Calculated properties

crystal  space group  case  functional  remark  theoretical band gap [eV]  experimental value
AgCuAl3 (110)  I4mm  t_film = 7.9 Å  r2SCAN+D4  -  0.00  -
Ta4FeZn (101)  P4/mcc  t_film = 7.8 Å  GGA-PBEsol  -  0.00  -
tricobalt boride (Co3B)  Pnma  -  PBEsol+DMFT  -  0.00  band gap = 0 eV (a metal, no gap)
strontium zinc oxide (SrZnO2)  R-3m  (11-20) slab, t_film = 3.8 Å  DFT-LDA  -  2.95  SrZnO2 (Pnma): band gap = 3.95 eV (nanostructure, optical absorption edge)
LiY3  P63/mmc  -  HSE  -  0.00  -
SbGaS2Te  Cc  -  HISS  -  1.81  -
L12 Ni3Fe (311)  -  t_film = 6.3 Å  HSE  -  0.00  -
TiVC  R3m  -  OFR2  -  0.00  -
CdZnSSe (100)  Pmn2_1  t_film = 4.0 Å  HISS  -  3.90  Cd0.5Zn0.5S0.5Se0.5 (wurtzite, P63mc): band gap = 2.43 eV (film, 300 K, optical transmission)
La2Sc  -  (110) film, about 10 Å thick, with Y for the outermost La  HISS  -  0.00  -
MgGa2Te4  R-3m  sheet, 2 monolayers  HSE06+D3  -  0.77  -
Ba2CdZnO2S2 (11-20)  P3m1  t_film = 6.1 Å  HISS  -  3.77  -
BaMo3Te3  -  (0001) film, ca. 11 Å thick, outermost barium exchanged for strontium  optB88-vdW  -  0.00  -
Zr2Ti2As4TeSe3  C2  -  N12  -  0.00  -
VAu3  Pm-3m  -  HSEsol  -  0.00  -
ZrPt2S2Se4  Cm  -  sX-LDA  -  0.85  -
LaNiRuGe2  F222  -  HSE  -  0.00  -
CaMgAl  P-62m  -  HSE  -  0.00  -
Ta3Nb4Rh  P4/mmm  -  HISS  -  0.00  -
BaAuGa2  -  (11-20) film, about 9 Å thick, orientation given in the ordered crystal's axes, with aluminum in place of the outermost gallium  GGA-PBEsol  -  0.00  -
thallium metaphosphate (TlPO3)  P2_1/c  (001) slab, t_film = 12.1 Å  HSE  -  5.22  -
K3NbSe2Te2 (110)  Fmm2  t_film = 8.1 Å  GGA-PBEsol  -  1.56  -
Hf4MnRh3  P4/mmm  (110) surface, 4.5 Å film  HSE  -  0.00  -
Co3Ga2Sn2  C2/m  -  HISS  -  0.00  -
Zr3GeO  Cmcm  -  GGA-PBEsol  -  0.00  -
Fe2CoPtNi2 (110)  P4mm  t_film = 5.5 Å  HSE  -  0.00  -
Rh4InSn6 (001)  I-42m  t_film = 4.8 Å  WC  -  0.00  -
Sr2La4Sn3O2 (101)  I4/mmm  t_film = 9.7 Å  HISS+SOC  -  0.34  -
PbSnS2 (010)  C2/m  t_film = 8.2 Å  GGA-PBEsol  doubtful: the cells may differ in a second way, such as a distortion that only some of them made, so their differences needn't come from the stated change  0.95  bulk PbSnS2 (Pnma): optical gap = 1.05 eV
Li2CaI4 (010)  C2/m  t_film = 11.4 Å  HSE  -  4.35  -
TaSn2  I4/mcm  -  HSE  -  0.00  -
ScSb3Se4Te2  -  sheet  r²SCAN  -  1.09  -